ordered SnS0.75Se1.25 [Cm, #8]
functional: HSEsol
calculated band gap: 1.23 eV

CrTa3N4 [R-3m, #166]
functional: GGA-PBE
mass per unit volume: 13.07 g/cm^3
mean nearest-neighbor separation: 2.167 Å
a-axis length: 3.089 Å
unit-cell edge length c: 30.01 Å
average distance from the Ta site to its 6 nearest neighbors: 2.201 Å

ordered Cd0.75Zn0.25Br2, sheet
functional: RPBE
me*: 0.35 m₀

SnGe7Si4 [P3m1, #156], +2% biaxial strain parallel to (0001)
functional: GGA-PBEsol
volume per atom: 23.5 Å³ per atom

hcp Cd, +0.75% [11-20] uniaxial strain
functional: GGA-PBEsol
unit-cell edge length c: 5.279 Å
mass per unit volume: 8.963 g/cm^3
mean nearest-neighbor separation: 3.010 Å
shortest Cd–X distance (X in the first shell): 3.010 Å
maximum first-shell bond length around cadmium: 3.170 Å
average transverse strain: -0.250 %
expt.: unstrained Cd (hcp, P63/mmc): a = 2.98, c = 5.62 Å (298 K); unstrained Cd (hexagonal, P63/mmc): density = 8.65 g/cm³ (298 K)

WC-type NbN, +1% [0001] uniaxial strain
functional: GGA-PBE
average DOS within approximately ±0.2 eV of the Fermi level: 0.109 states/eV per atom

TiNbO4 [P-4m2, #115], pressure: 6 GPa
functional: r²SCAN
volume per atom: 10.0 Å³ per atom

B2 TaRu [Pm-3m]
functional: GGA-PBEsol
average DOS within approximately ±0.2 eV of the Fermi level: 1.493 states/eV per atom
average Fermi velocity: 3.483 10⁵ m/s

VCl3, sheet, biaxial strain ε∥ = -1.2%
functional: GGA-PBE
mean nearest-neighbor separation: 2.379 Å
thickness t measured between outermost atomic centres: 2.730 Å
shortest Cl–X distance (X in the first shell): 2.379 Å
maximum first-shell bond length around chlorine: 2.379 Å

SiSe2 [C2, #5], -2% biaxial strain parallel to (001)
functional: GGA-PBE
calculated band gap: 1.37 eV
expt.: unstrained SiSe2 (phase not stated): band gap = 2.4 eV

TiSi2-type RuAl2
functional: r²SCAN
frequency of the lowest Γ-point optical mode (negative values denote imaginary frequencies): 134.0 1/cm

ordered Ta0.5Nb0.5N [Fdd2, #43]
functional: rSCAN
average DOS within approximately ±0.4 eV of the Fermi level: 0.069 states/eV per atom

PbSi4C5 [I-4]
functional: PET-MAD-S 1.6 (machine-learned potential)
remark: without LO-TO splitting
highest-frequency Γ mode without LO–TO splitting: 811 1/cm

ordered In0.5Ga0.5N [P-4m2, #115], -1% biaxial strain parallel to (001)
functional: GGA-PBEsol
calculated band gap: 0.30 eV
expt.: In0.5Ga0.5N (alloy, wurtzite, P63mc): band gap = 1.75 eV (film, 295 K, optical absorption)

Mg2SbI [P-6m2], at 0.5 GPa
functional: r²SCAN
volume per atom: 28.5 Å³ per atom

WTeCrMoO12 [P4, #75]
functional: GGA-PBEsol
a-axis length: 5.115 Å
unit-cell edge length c: 7.698 Å
mass per unit volume: 5.371 g/cm^3
mean nearest-neighbor separation: 1.811 Å

Zr3NbO8 [Amm2, #38]
functional: GGA-PBE
remark: doubtful: it includes the strain energy of another functional's geometry
formation energy per atom: -3.06 eV atom⁻¹

Ba7CaPb8O24 [Pm-3m, #221]
functional: GGA-PBEsol
remark: doubtful: it includes the strain energy of another functional's geometry
formation energy per atom: -1.75 eV atom⁻¹

WSeTe [P-6m2, #187], +0.5% biaxial strain parallel to (0001)
functional: rev-vdW-DF2
frequency of the lowest Γ-point optical mode (negative values denote imaginary frequencies): 22.59 1/cm

rhombohedral Bi [R-3m, #166]
functional: GGA-PBE
GH: 11.50 GPa
Young's modulus (Voigt–Reuss–Hill average): 30.46 GPa
elastic stiffness constant C11: 65.30 GPa
elastic stiffness constant C12: 24.69 GPa
elastic stiffness constant C13: 19.47 GPa
elastic stiffness constant C33: 28.47 GPa
expt.: shear modulus = 11.9 GPa (295 K, measured on polycrystal), Young's modulus = 32 GPa (in tension), C11 = 62.8 GPa (trigonal, single crystal, 293 K), C12 = 24.5 GPa (α-As type), C13 = 24.7 GPa (trigonal, single crystal, 298 K, adiabatic), C33 = 38.1 GPa (single crystal, 301 K, adiabatic)

NbCoPtSi3 [Pmc21, #26]
functional: GGA-PBE
formation energy per atom: -0.51 eV atom⁻¹

ordered Hf0.5Zr0.5N [P4/mmm, #123], +1.6% biaxial strain parallel to (001)
functional: MACE-MPA-0 (machine-learned potential)
volume per atom: 12.2 Å³ per atom

Ce2SnS5 [Pbam], +1% biaxial strain in the (100) plane
functional: CHGNet 0.3.0 (machine-learned potential)
remark: doubtful: it relaxed to a cell whose proportions differ from the given one's by over 8%
volume per atom: 22.5 Å³ per atom

NbZr2TiO8 [C222]
functional: r²SCAN
remark: doubtful
average DOS within approximately ±0.4 eV of the Fermi level: 0.231 states/eV per atom
near-EF spin polarization: 56.51 %
maximum atom-resolved spin moment: 0.535 Bohr magnetons

CdMnO2 [R-3m, #166], +0.75% biaxial strain parallel to (0001)
functional: revPBE
remark: not the ground state; doubtful
average DOS within approximately ±0.2 eV of the Fermi level: 0.146 states/eV per atom
near-EF spin polarization: 85.01 %

Ta2MoCo9 [R3m]
functional: EAM (force field)
bulk modulus B: 195 GPa

Ni3Pt2Mn [P4/mmm, #123]
functional: WC
remark: doubtful: it includes the strain energy of another functional's geometry
formation energy per atom: -0.06 eV atom⁻¹

ordered Ta0.25Nb0.75N [Pmm2, #25]
functional: SCAN
volume per atom: 10.9 Å³ per atom

HfVN2 [P4/mmm, #123]
functional: GGA-PBEsol
frequency of the lowest Γ-point optical mode (negative values denote imaginary frequencies): 145.4 1/cm

rutile MgF2 [P42/mnm], +0.5% biaxial strain in the (001) plane
functional: LDA
volume per atom: 10.8 Å³ per atom
expt.: unstrained MgF2 (P42/mnm): volume = 10.73 Å³/atom (diffraction)

Sc5InN6 [C2/m, #12], -1% biaxial strain parallel to (100)
functional: GGA-PBEsol
energy relative to the unstrained structure: 3.439 meV/atom
mean in-plane stress σ∥ (positive = tensile): -4.675 GPa

CsPbCl3 [Pm-3m, #221], lattice fixed to that of CsPbBr3
functional: GGA-PBE
frequency of the lowest Γ-point optical mode (negative values denote imaginary frequencies): -89.39 1/cm